formula, symmetry, system, method, result, measured
L21 GaMnNi2, -, (001)-plane biaxial strain: -1%, DFT-PBE, density 8.199 g/cm³; mean distance to the nearest neighbour 2.516 Å; shortest distance from Ga to its first shell of neighbours 2.516 Å; longest distance from Ga to its first shell of neighbours 2.516 Å; strain normal to the (001) plane 2.087 %, "unstrained GaMnNi2 (L21, Fm-3m): density = 8.13 g/cm³ (powder, X-ray density from cell 5.825 A, X-ray diffraction)"
Li2AgAlN2, Pmn21, -, DFT-PBE, density 4.555 g/cm³; mean distance to the nearest neighbour 1.995 Å; lattice constant a 3.218 Å; lattice constant b 8.270 Å; lattice constant c 4.842 Å; mean distance from the Ag site to its 7 nearest neighbours 2.554 Å, -
CuMgPCl, P4/mmm, -, DFT-PBE, density 3.607 g/cm³; mean distance to the nearest neighbour 2.444 Å; lattice constant a 3.811 Å; lattice constant c 4.889 Å; mean distance from the Cl site to its 6 nearest neighbours 2.611 Å, -
In2GaP3, P3m1, -, DFT-PBEsol, density 4.599 g/cm³; mean distance to the nearest neighbour 2.447 Å; lattice constant a 4.053 Å; lattice constant c 9.955 Å; mean distance from the P site to its 4 nearest neighbours 2.486 Å, -
orthorhombic PdSi, -, -, DFT-PBE, density 7.421 g/cm³; mean distance to the nearest neighbour 2.458 Å; lattice constant a 5.638 Å; lattice constant b 3.453 Å; lattice constant c 6.183 Å; mean distance from the Pd site to its 10 nearest neighbours 2.685 Å, "density = 7.69 g/cm³, a = 5.617, b = 3.391, c = 6.153 Å (diffraction, on the paper's own axes)"
Nb, Im-3m, -, DFT-PBE, density 8.557 g/cm³; mean distance to the nearest neighbour 2.861 Å; lattice constant a 3.304 Å; mean distance from the Nb site to its 8 nearest neighbours 2.861 Å, "density = 8.59 g/cm³, a = 3.299 Å (298 K)"
ordered Na0.5Li0.5TaO2, P-3m1, -, DFT-PBE, density 9.052 g/cm³; mean distance to the nearest neighbour 2.174 Å; lattice constant a 2.941 Å; lattice constant c 11.16 Å; mean distance from the Ta site to its 6 nearest neighbours 2.159 Å, -
MgSrLi2AsPO8, P3, -, DFT-PBEsol, density 3.828 g/cm³; mean distance to the nearest neighbour 1.776 Å; lattice constant a 5.073 Å; lattice constant c 7.001 Å; mean distance from the Sr site to its 12 nearest neighbours 2.831 Å, -
Cs2TeBrF6, Fm-3m, -, DFT (r2SCAN), density 3.952 g/cm³; mean distance to the nearest neighbour 2.412 Å; lattice constant a 9.956 Å; mean distance from the Te site to its 6 nearest neighbours 2.005 Å, -
YAgCs2F6, Fm-3m, -, DFT-PBEsol, density 4.952 g/cm³; mean distance to the nearest neighbour 2.402 Å; lattice constant a 9.179 Å; mean distance from the F site to its 2 nearest neighbours 2.295 Å, -
Rb2N2O3S3, Pm, -, DFT-PBEsol, density 2.614 g/cm³; mean distance to the nearest neighbour 1.746 Å; lattice constant a 5.498 Å; lattice constant b 6.046 Å; lattice constant c 6.605 Å; β of the conventional cell 96.95 °, -
ScLaO3, R-3c, -, DFT-PBEsol, density 5.889 g/cm³; mean distance to the nearest neighbour 2.134 Å; lattice constant a 5.740 Å; lattice constant c 13.75 Å; mean distance from the Sc site to its 6 nearest neighbours 2.083 Å, "ScLaO3 (perovskite, Pnma): density = 5.786 g/cm³ (from unit-cell volume)"